Q: What does DFT-PBE give for tetragonal YSiGeNbS8 in I-4m2, #119 (under biaxial strain of -1% in the (001) plane)?
A: The theoretical VBM–CBM gap is 0.56 eV.

Q: What does DFT-PBEsol give for a sheet of HfSnS2Se2 (+3% uniaxial strain in its plane, at right angles to a shortest lattice vector, other dimensions held)?
A: The theoretical VBM–CBM gap is 0.00 eV.

Q: What does HSE06@PBE give for orthorhombic CsSrBr3 in Pnma, #62?
A: The theoretical VBM–CBM gap is 5.48 eV.

Q: What does DFT (LDA) give for an ultrathin sheet of BSb (both in-plane lattice constants changed by +1%)?
A: The theoretical VBM–CBM gap is 0.32 eV.

Q: What does HSE06@PBE give for rutile-type MgH2?
A: The theoretical VBM–CBM gap is 4.85 eV.

Task: estimate the GFN1-xTB (tight binding) result for SnSi9 in R3m (+2.25% shear strain between [11-20] and [0001]) (remark: doubtful: so small a gap may close between the k-points).
Answer: theoretical VBM–CBM gap 0.06 eV

Q: What does DFT (LDA) give for rhombohedral InS in R3m, #160 (keeping the InSe lattice)?
A: The theoretical VBM–CBM gap is 0.26 eV.
In experiments on unstrained InS (β, orthorhombic, Pnnm), the band gap is 2.07 eV (indirect).

Q: What does DFT-PBE give for monoclinic NbW3CN3 in Cm, #8 (+3% biaxial strain in (001), no Poisson relaxation)?
A: The theoretical VBM–CBM gap is 0.00 eV.

Task: estimate the DFT-r2SCAN result for tetragonal NaMgSb in P4/nmm, #129 (keeping the NaMgBi lattice).
Answer: theoretical VBM–CBM gap 1.52 eV

Task: estimate the DFT-r2SCAN result for monoclinic CoNi3Ge2Si2 in Pm, #6 (keeping the CoPt3Ge2Si2 lattice).
Answer: theoretical VBM–CBM gap 0.00 eV

Q: What does DFT-r2SCAN give for rhombohedral Sc3AlO6 in R3, #146?
A: The theoretical VBM–CBM gap is 4.92 eV.

Q: What does DFT-PBEsol give for SnPbSe2 in R-3m (-2.4% biaxial strain in the (10-10) plane)?
A: The theoretical VBM–CBM gap is 0.00 eV.

Task: estimate the DFT (LDA) result for orthorhombic ordered W0.75Mo0.25S2 in Pmm2, #25 (under biaxial strain of -2.4% in the (010) plane).
Answer: theoretical VBM–CBM gap 0.77 eV
When W0.75Mo0.25S2 (alloy, P63/mmc) is measured, the band gap is 2.27 eV (1 layer, 300 K, scanning tunnelling spectroscopy).

Task: estimate the RPBE result for trigonal Ag5LiF6 in P-3m1, #164 (under biaxial strain of -3% in the (0001) plane) (remark: doubtful: so small a gap may close between the k-points).
Answer: theoretical VBM–CBM gap 0.08 eV

Task: estimate the DFT-PBE result for tetragonal TiAlCu2 in P4mm, #99.
Answer: theoretical VBM–CBM gap 0.00 eV

Task: estimate the HSE06@PBE result for orthorhombic ordered Hf0.25Zr0.75O2 in Pmm2, #25.
Answer: theoretical VBM–CBM gap 6.16 eV

Q: What does HSE06@PBE give for monoclinic AgBiO2 in C2/m, #12 (-1.2% strain applied along the [001] axis)?
A: The theoretical VBM–CBM gap is 2.20 eV.

Task: estimate the DFT-PBE result for half-Heusler DyPtBi (under biaxial strain of -0.5% in the (001) plane).
Answer: theoretical VBM–CBM gap 0.00 eV

Q: What does HSE06@PBE give for CuAu-ordered InGaP2 in P-4m2?
A: The theoretical VBM–CBM gap is 1.75 eV.
When InGaP2 (phase not stated) is measured, the band gap is 1.8 eV.

Q: What does DFT-r2SCAN give for monoclinic Mg2CdZnO4 in Pm, #6 (+2% biaxial strain in (001), no Poisson relaxation)?
A: The theoretical VBM–CBM gap is 1.64 eV.

Task: estimate the DFT-PBEsol result for orthorhombic MnFeCoNi5 in Pmm2, #25 (+3.6% biaxial strain in (001), no Poisson relaxation).
Answer: theoretical VBM–CBM gap 0.00 eV

Q: What does GW (G0W0 from PBE) give for wurtzite SiGe in P63mc?
A: The theoretical VBM–CBM gap is 0.91 eV.
As measured, Si0.5Ge0.5 (alloy, amorphous) has an optical gap of 1.43 eV (film, hydrogenated a-Si,Ge:H, about 50 at.% Ge, magnetron sputtered, Tauc plot).

Task: estimate the r2SCAN+D3(BJ)-ATM result for monoclinic ordered Hf0.5Ti0.5O2 in C2/m, #12 (under biaxial strain of +1% in the (010) plane).
Answer: theoretical VBM–CBM gap 3.16 eV
Measurements on Hf0.5Ti0.5O2 (orthorhombic, Pbcn) find an optical gap of 3.42 eV (film, as deposited, indirect allowed transition, XPS Hf:Ti 0.48:0.52, optical absorption).

Task: estimate the PBE0@PBE result for triclinic SiO2 in P1, #1 (-3.6% biaxial strain in (001), no Poisson relaxation).
Answer: theoretical VBM–CBM gap 8.37 eV
In the lab, unstrained SiO2 (quartz, P3121) shows a band gap of 9.0 eV (approximate).

Q: What does PBE+D3(BJ) give for GaAl2BN4 in P-6m2?
A: The theoretical VBM–CBM gap is 1.87 eV.

Q: What does DFT (LDA) give for monoclinic Pt3PdGe2Si2 in Pm, #6 (under 2 GPa pressure)?
A: The theoretical VBM–CBM gap is 0.00 eV.

Task: estimate the vdW-DF-C09 result for monoclinic MnNiP2S6 in C2, #5 (under biaxial strain of +2.4% in the (001) plane).
Answer: theoretical VBM–CBM gap 0.29 eV

Task: estimate the DFT-PBEsol result for rhombohedral ordered HgSe0.25Te0.75 in R3m, #160 (keeping the Cd4SeTe3 lattice).
Answer: theoretical VBM–CBM gap 0.00 eV

Q: What does PBE0 give for rhombohedral GeTe (under 1.5 GPa pressure)?
A: The theoretical VBM–CBM gap is 1.11 eV.
In experiments on GeTe (R3m) at ambient pressure, the optical gap is 0.5 eV.

Q: What does HSE06@PBE give for an ultrathin sheet of W2MoTe2SSe3 (both in-plane lattice constants changed by -1.5%)?
A: The theoretical VBM–CBM gap is 1.91 eV.

Task: estimate the GW (G0W0 from PBE) result for WO3 in P4/nmm (+2.25% uniaxial strain along [001], other dimensions held).
Answer: theoretical VBM–CBM gap 1.15 eV
Experimentally, unstrained WO3 (monoclinic, P21/c) has a band gap of 2.79 eV (powder, sheet-like crystals with predominant {002} facets).

Q: What does DFT-PBE give for AlMoCo6 in P4/mmm?
A: The theoretical VBM–CBM gap is 0.00 eV.